{"formula": "monoclinic SnPtSSe3", "sg": "#6", "case": "two-dimensional (2D) nanosheet, layer count 1", "xc": "DFT (PBEsol)", "remark": "doubtful", "ionization potential [eV]": 5.32}
{"formula": "rhombohedral Pb4CdSTe4 (11-20)", "sg": "#160", "case": "8.8 Å thick layer", "xc": "HSE06 hybrid DFT", "ionization potential [eV]": 5.17}
{"formula": "CaF2", "case": "(111)-oriented film, approx. thickness 9 Å, Cl instead of the outermost F", "xc": "DFT-LDA", "ionization potential [eV]": 9.05}
{"formula": "alpha-SnSe", "sg": "Pnma", "case": "sheet, 1 layer", "xc": "HSE06@PBE", "ionization potential [eV]": 4.52, "measured": "SnSe (orthorhombic (GeS-type, Pnma)): ionisation energy 4.92 eV ((100) face, XPS secondary cut-off)"}
{"formula": "TaNbAsP", "sg": "Imm2", "case": "(010) surface, 3.4 Å film", "xc": "DFT (PBE)", "ionization potential [eV]": 4.86}
{"formula": "trigonal LiNbO3 (11-20)", "case": "10.3 Å thick layer", "xc": "DFT (PBEsol)", "ionization potential [eV]": 6.99}
{"formula": "monoclinic HfTiO4 (100)", "sg": "#12", "case": "18.3 Å thick layer", "xc": "PBE+U", "ionization potential [eV]": 5.36}
{"formula": "tetragonal SnPb3O4", "sg": "#107", "case": "two-dimensional (2D) nanosheet, 2L", "xc": "r2SCAN+rVV10", "remark": "doubtful", "ionization potential [eV]": 5.04}